HSE predicts that SrCaRuH6 (F-43m) has a computed smallest direct gap of 3.806 eV.
HSE predicts that Ba2HfSe4 (P21/m) has a computed smallest direct gap of 2.999 eV.
HSE predicts that AgF$_6$RbSi (P312) has a computed smallest direct gap of 5.390 eV.
HSE predicts that As$_4$Ga$_7$Sb$_3$ (R3m) has a computed smallest direct gap of 0.158 eV.
r²SCAN gives CClN (Pmmn) (P = 1.5 GPa) a computed smallest direct gap of 6.373 eV.
HSE predicts that NaInO2 (R-3m) has a computed smallest direct gap of 3.659 eV. Measurements on it find a band gap of 3.9 eV (rhombohedral delafossite, powder, diffuse reflectance spectroscopy).
LDA gives BaAgAsO4 (P-42c) (on the lattice of BaAgPO4) a computed smallest direct gap of 1.942 eV.
HISS predicts that LaS$_2$Tl (R$\bar{3}$m) has a computed smallest direct gap of 3.506 eV and a hole mass (harmonic mean over directions) of 0.366 m_e.
r²SCAN predicts that HfO$_4$Sn (C2/m) has a computed smallest direct gap of 4.060 eV.
GW (G₀W₀@r2SCAN) predicts that caesium tellurite (P321) has a computed smallest direct gap of 5.803 eV.
sX-LDA gives Zn4Cd6SeSTe8 (P1, no. 1) (-1% biaxial strain in the (001) plane) a computed smallest direct gap of 1.320 eV.
GGA-PBEsol gives Be2HgZnTeSe3 (Cm) a computed smallest direct gap of 0.575 eV.